First-principles data

According to HSE06, FrRbAg2Te2 [P-3m1] has a calculated minimum direct band gap of 1.202 eV.
According to optB88-vdW, tetragonal Ca3AlO4F [I4/mcm] (same cell size and shape as Sr3AlO4F) has a calculated minimum direct band gap of 3.967 eV.
According to HSE06, orthorhombic K3Na6As2P [Immm] (biaxially strained by -3% in the (010) plane) has a calculated minimum direct band gap of 1.452 eV, a strain energy E_s of 6.498 meV/atom and a direction-averaged in-plane stress σ_ip (positive for tension) of -1.481 GPa.
According to HSE06, monoclinic Lu2HfO5 [C2/c] has a calculated minimum direct band gap of 6.309 eV.
According to HSE06, two-layer pseudowollastonite (CaSiO3) (+1.2% strain applied along the [001] axis) has a calculated minimum direct band gap of 6.571 eV.
According to HSE06, half-Heusler NbIrGe [F-43m] has a calculated minimum direct band gap of 2.007 eV and a harmonic mean of the directional hole effective masses of 0.614 m0.
According to B1WC, alpha-Li3Sb has a calculated minimum direct band gap of 2.596 eV. In experiments on Li3Sb (Fm-3m), the smallest direct gap is 3.1 eV (film, optical).
According to HISS, wolframite-type ScNbO4 (+1% strain applied along the [001] axis) has a calculated minimum direct band gap of 6.077 eV, a strain energy E_s of 0.855 meV/atom and an axial stress under uniaxial loading (tensile positive) of 2.418 GPa. In experiments on unstrained ScNbO4 (monoclinic wolframite-type, P2/c), the band gap is 4.8 eV (powder, UV-vis diffuse reflectance).
According to HSE06, rhombohedral Cs2K2ZnP2 [R-3m] (biaxially strained by +1.5% in the (11-20) plane) has a calculated minimum direct band gap of 1.810 eV.
According to HSE06, rhombohedral Sr2HgI4 [R-3m] has a calculated minimum direct band gap of 4.123 eV.
At the HSE06 level, Ba2Bi2O2Se3 [C2/m] shows a calculated minimum direct band gap of 1.942 eV.
At the HSE12s level, tetragonal MgZnSi2Sb4 [I-4] shows a calculated minimum direct band gap of 1.228 eV.